1. IrCo2Ni8 (C2/m), -3% uniaxial strain along [010], other dimensions held: PBEsol net moment 0.76 μB per atom
2. AuInGeSe4 (No. 82): GAM mean electron mass 0.10 electron masses
3. Cr3Si-type Nb3Si, ε = +2.4% along [001], all other strain components zero: PBEsol calculated band gap 0.00 eV [experiment: unstrained Nb3Si (Pm-3n): band gap = 0 eV (a metal, no gap)]
4. CuInSn6 intermetallic (No. 148), uniaxial strain ε = -2.4% along [1-100]: r²SCAN (remark: doubtful) density of states within about 0.2 eV of the Fermi level 0.377 states/eV per atom, energy relative to the unstrained cell -11.75 meV/atom